At the r²SCAN level, ordered MgS$_{0.875}$Se$_{0.125}$ (space group P3m1) (+1% uniaxial deformation along [0001], cell otherwise fixed) shows a theoretical bandgap of 3.4 eV.
At the LDA level, SnSi$_{3}$C$_{2}$Ge$_{2}$ (space group Pm) (+3.6% shear deformation between [001] and [010]) (remark: doubtful: the k-mesh, or the interpolation on it, may be too coarse) shows a D(E) averaged from about 0.2 eV below to about 0.2 eV above E$_{F}$ of 0.229 states/eV per atom.
At the GFN1-xTB (tight binding) level, HfZrTi$_{2}$S$_{8}$ (space group Pm) (remark: doubtful: it relaxed to a cell whose proportions differ from the given one's by over 8%) shows an electron effective mass m* of 3.91 m0.
According to HSE06@PBE, BaSrZr$_{2}$O$_{6}$ (space group Amm2) (initial space group Amm2) has a theoretical min. direct gap of 5.411 eV.
According to LDA, TiN (space group Fm-3m) (on the lattice of HfN) has a D(E) averaged from about 0.2 eV below to about 0.2 eV above E$_{F}$ of 0.567 states/eV per atom and a mean Fermi speed of 5.605 10⁵ m/s.
At the PBE+D3(BJ) level, WSTe (space group Cm) (uniaxially strained by -1.6% along [100]) shows a theoretical bandgap of 0.8 eV.
According to GGA-PBEsol, KLaFeTaO$_{6}$ (space group P4mm) (in the unit cell of KLaAlTaO$_{6}$) has an average nearest-neighbour interatomic distance of 2.070 Å and a mean Fe-site bond distance (CN = 6) of 1.955 Å.
At the r²SCAN level, HfZr3O8 (space group Pmm2) (+1.6% biaxial strain in the (100) plane) shows an electron effective mass m* of 0.90 m0.
According to HSE03, a two-dimensional structure of ordered In$_{0.75}$Ga$_{0.25}$S (biaxially strained in plane by -1%) (remark: doubtful) has an ionization potential (IP) of 6.9 eV.
At the GGA-PBE level, CuAu-ordered GaSb$_{0.5}$As$_{0.5}$ (remark: without LO-TO splitting) shows a highest Γ-point phonon frequency of 228 cm-1.
According to GGA-PBEsol, ordered Ga$_{0.5}$Al$_{0.5}$P (space group P3m1) has an average volume per atom of 20 Å³/atom.
At the r²SCAN+rVV10 level, Mg$_{2}$InVO$_{6}$ (space group Cc) (remark: doubtful: it includes the strain energy of another functional's geometry) shows an E$_{form}$ of -2.5 eV atom⁻¹.
According to GGA-PBEsol, CoInNi (space group P3m1) (on the lattice of CoAgNi) has a theoretical bandgap of 0.0 eV.
According to GGA-PBEsol, Pb$_{2}$HgSeTe$_{2}$ (space group P$\bar{3}$m1) has a theoretical bandgap of 0.0 eV.
According to GGA-PBE, In$_{2}$Ga$_{2}$Al$_{3}$P$_{7}$ (space group I$\bar{4}$m2) has an E$_{form}$ of -0.4 eV atom⁻¹.
According to EAM (force field), Cu$_{2}$Pt$_{3}$ (space group P$\bar{3}$m1) has an average volume per atom of 14 Å³/atom.
At the LDA level, Pb4SnS3Te2 (space group I4mm) shows an average volume per atom of 28 Å³/atom.
According to mBJ, WO$_{3}$ (tungsten(VI) oxide) (space group Cmcm) has a theoretical min. direct gap of 2.520 eV. Experiment gives WO3 (P21/c) a smallest direct gap of 3.5 eV (direct optical gap, photoelectrochemical).
At the GGA-PBEsol level, ordered InP$_{0.4}$As$_{0.6}$ (space group Imm2) shows an E$_{form}$ of -0.2 eV atom⁻¹.
At the LDA level, CdPbO2 (space group P4mm) (remark: doubtful) shows a hole conductivity effective mass (directional harmonic mean) of 0.640 m0.
According to WC, IrCuAl6 (space group P-6m2) (at 2.5 GPa) has a D(E) averaged from about 0.2 eV below to about 0.2 eV above E$_{F}$ of 0.324 states/eV per atom.
At the optB88-vdW level, Si2CSn (space group Pmm2) (at 2.5 GPa) shows a theoretical bandgap of 0.0 eV.
At the GGA-PBEsol level, 6H-zinc(II) selenide (space group P6$_{3}$mc) (uniaxially strained by -1.5% along [1$\bar{1}$00]) shows an average volume per atom of 22 Å³/atom. As measured, unstrained ZnSe (F-43m) has a volume of 22.55 Å³/atom (diffraction).
At the PBE+D3(BJ) level, InAlPSb (space group P3m1) shows a K$_{0}$ of 58 GPa.